Calculated properties

Ca2YSbO6 (space group No. 146); SevenNet-0 (machine-learned potential); lowest q = 0 optical phonon frequency ν_opt (minus sign if imaginary): 148.6 cm⁻¹
Mg4SrBa (space group No. 216); DFT-r2SCAN; DOS within ~0.2 eV of EF: 0.854 states/eV per atom
NbMg2O3 (space group No. 71), on the lattice of Mg2VO3; DFT-HSE06; DOS within ~0.4 eV of EF: 0.268 states/eV per atom
InSb (space group Cmcm), +1.2% biaxial strain in the (010) plane; DFT-PBEsol (remark: doubtful: it relaxed to a cell whose proportions differ from the given one's by over 8%); V/N: 27.5 Å³/atom [observed: unstrained InSb (F-43m): volume = 34.12 Å³/atom (diffraction)]